Computed values

CGeSnZr (space group Pmm2, #25) was studied in revPBE, where its electronic density of states near the Fermi level (within about 0.2 eV) equals 0.458 states/eV per atom and its mean Fermi velocity ⟨v_F⟩ equals 4.673 10⁵ m/s.
Within PET-MAD-S 1.6 (machine-learned potential), Pb3Sn2S5 (space group C2/m) (+2.25% shear strain between [100] and [010]) is found to have an energy relative to the unstrained structure of -7.283 meV/atom and a σ_shear of 0.333 GPa.
Within HSEsol, ordered MnSe₀.₅Te₀.₅ (space group P2/m, #10) is found to have a largest local spin magnetic moment μ_spin of 4.462 μ_B.
N₄TaTi₂W (space group P3m1, #156) (+3% biaxial strain parallel to (0001), zero out-of-plane strain) was studied in DFT (PBE), where its electronic density of states near the Fermi level (within about 0.2 eV) equals 0.443 states/eV per atom.
NiS (space group Fm-3m, #225) was studied in DFT (PBEsol), where its electronic density of states near the Fermi level (within about 0.2 eV) equals 0.712 states/eV per atom and its mean Fermi velocity ⟨v_F⟩ equals 6.553 10⁵ m/s.
S₈VW₃ (space group Imm2, #44) (+1% axial strain in the [100] direction) was studied in DFT-LDA, where its cell volume per atom equals 16.7 A^3/atom.
Within HSE06@PBE, Mo₃S₄Se₄W (space group Pm, #6) ((001) biaxial strain, ε = -1%) is found to have a calculated band gap of 1.22 eV.
Within DFT (PBE), Al₄Ba (space group I4/mmm, #139) is found to have an out-of-plane (c-axis) ρλ product of 62.07 10⁻¹⁶ Ω m².
AlLa₂O₆Sc (space group P4/mmm, #123) was studied in RPBE, where its average electron effective mass equals 0.63 mₑ.
Within DFT-LDA, ZrSSe (space group P3m1) is found to have a c33 of 49.68 GPa and a c44 of 13.36 GPa.
Within DFT-LDA, CoFe₂Pd (space group P4/mmm, #123) is found to have an electronic density of states near the Fermi level (within about 0.2 eV) of 0.771 states/eV per atom, a mean Fermi velocity ⟨v_F⟩ of 3.223 10⁵ m/s, a DOS spin polarization near E_F of -61.04 % and a largest local spin magnetic moment μ_spin of 2.814 μ_B.
Within rSCAN, Al₃N₆Sc₂Y (space group C2, #5) (remark: doubtful: it includes the strain energy of another functional's geometry) is found to have a ΔE_f of -1.64 eV per atom.
Within MACE-MPA-0 (machine-learned potential), ordered In₁.₅Ga₀.₅O₃ (space group R3, #146) ((0001) biaxial strain, ε = -1%) is found to have a cell volume per atom of 12.2 A^3/atom.
LiNaNb₂O₆ (space group R3, #146) ((0001) biaxial strain, ε = -1%) was studied in DFT (PBEsol), where its a-axis lattice constant equals 5.282 angstrom, its c equals 13.89 angstrom, its calculated density equals 4.628 g/cm^3, its ⟨d_NN⟩ equals 1.951 angstrom, its shortest Na–neighbor distance in the first coordination shell equals 2.265 angstrom and its distance from sodium to the furthest atom in its first coordination sphere equals 2.489 angstrom.
Within DFT (PBE), an ultrathin sheet of ordered Mo₀.₅W₀.₅Te₂ is found to have a calculated band gap of 1.20 eV.
Within DFT (PBE), ordered CdSe₀.₅Te₀.₅ (space group Cm, #8) is found to have a calculated direct gap E_g,dir of 0.525 eV.
Within DFT (PBEsol), HgMg₃STe₃ (space group Pmm2, #25) is found to have a bulk modulus B_0 of 40 GPa.
Within PBEsol+U, Cl₂FeH₄O₂ (space group C2/m, #12) ((010) biaxial strain, ε = +0.5%) is found to have a total magnetic moment per atom of 0.44 μB/atom. Experimentally, unstrained Cl2FeH4O2 (C2/m) has a saturation moment per atom of 0.4722 μB (in a saturating field, 4 K, static-field magnetization).
Within DFT (PBEsol), GeSb2SeTe3 (space group Imm2) is found to have a cell volume per atom of 30.1 A^3/atom.
infinite-layer CaCoO₂ (space group P4/mmm, #123) was studied in DFT (PBE), where its cell volume per atom equals 11.8 A^3/atom.
Within r²SCAN+D3(BJ), SiYb (space group Cmcm, #63) (+1.6% axial strain in the [100] direction) is found to have a cell volume per atom of 22.6 A^3/atom.
monoclinic N₃Na (at 3 GPa) was studied in GLLB-SC, where its directional harmonic mean hole mass ⟨1/m_h*⟩⁻¹ equals 1.978 mₑ.
Within r²SCAN+rVV10, LaAuAl3 (space group I4mm) is found to have a cell volume per atom of 20.6 A^3/atom.
Mg4TiSiO8 (space group P3m1) was studied in DFT (PBEsol) (remark: doubtful), where its average electron effective mass equals 0.71 mₑ.
Within vdW-DF-cx, Cs2CuF6 (space group Fm-3m) (-1% uniaxial strain along [111]) (remark: doubtful) is found to have an energy relative to the unstrained structure of 9.527 meV/atom and an axial stress under uniaxial loading (tensile positive) of -0.160 GPa.
Within DFT (PBE), HfO₈Si₂Zr (space group C222, #21) is found to have a calculated band gap of 3.63 eV.
Na6CSe (space group P-6m2) was studied in WC, where its electronic density of states near the Fermi level (within about 0.2 eV) equals 0.214 states/eV per atom.
Within HSE06@PBE, GeP₄SiZn₂ (space group Pc, #7) is found to have a calculated band gap of 1.78 eV.
Within DFT (PBEsol), Hf2SnGeO8 (space group Cmm2) is found to have a ΔE_f of -2.65 eV per atom.
Within DFT (PBEsol), a sheet of PbCl2 is found to have an average electron effective mass of 0.41 mₑ.
ordered Mg₀.₈Zn₀.₂O (space group R-3m, #166) was studied in vdW-DF, where its average electron effective mass equals 0.39 mₑ.
Within DFT (PBE), Y6InC2Pb (space group P4/mmm) is found to have an electronic density of states at the Fermi level N(E_F) of 0.324 states/eV per atom.